| Compound | Symmetry | Case | Method | Remark | Heat of formation [eV/atom] | experiment |
|---|---|---|---|---|---|---|
| NiAs-type SnCu | - | - | PET-OMat-S (machine-learned potential) | - | -0.02 | - |
| orthorhombic MgHg2S3 | Pmn21, no. 31 | - | DFT-LDA | - | -0.76 | - |
| hexagonal Sn3Zr3P5N3 | P-6, no. 174 | - | MACE-MPA-0 (machine-learned potential) | - | -0.23 | - |
| trigonal Ga6P5As | P3m1, no. 156 | - | r²SCAN | doubtful: it includes the strain energy of another functional's geometry | -0.51 | - |
| orthorhombic Ti2CoAl3 | Pmm2, no. 25 | - | DFT-LDA | doubtful: it includes the strain energy of another functional's geometry | -0.41 | - |
| rhombohedral PtCu3 | R-3m, no. 166 | - | MS2 | doubtful: it includes the strain energy of another functional's geometry | -0.06 | PtCu3 (Pm-3m): formation enthalpy = -43.2 kJ/mol |
| hexagonal Al2PI | P-6m2, no. 187 | - | rev-vdW-DF2 | - | -0.16 | - |
| orthorhombic Pb3Si5 | Amm2, no. 38 | - | PW91 | doubtful: it includes the strain energy of another functional's geometry | 0.38 | - |
| LiInSn | P63/mmc | - | PBE+rVV10L | doubtful: it includes the strain energy of another functional's geometry | -0.16 | - |
| triclinic CaZrC4 | P-1, no. 2 | P-1-type order, 50% pairs of dissimilar atoms | PET-OMat-S (machine-learned potential) | - | -0.07 | - |
| orthorhombic InAlAsSb | Ima2, no. 46 | Ima2-ordered | PET-OMAD-S+D3(BJ) (machine-learned potential) | - | -0.10 | - |
| hexagonal WMoS2Se2 | P-6m2, no. 187 | - | DFT-LDA | - | -0.87 | - |
| zinc-blende InSb | - | - | PBEsol+D3(BJ) | - | 0.00 | formation enthalpy = -30.5 kJ/mol (298.15 K) |
| rhombohedral WMoCrN3 | R32, no. 155 | - | SevenNet-l3i5 (machine-learned potential) | - | -0.34 | - |
| monoclinic Ga7P4Sb3 | Cm, no. 8 | Cm-type order, 57% pairs of dissimilar atoms | PET-OMAD-S+D3(BJ) (machine-learned potential) | - | -0.21 | - |
| trigonal In3GaS4 | P3m1, no. 156 | - | PBE+D3(BJ) | - | -0.60 | - |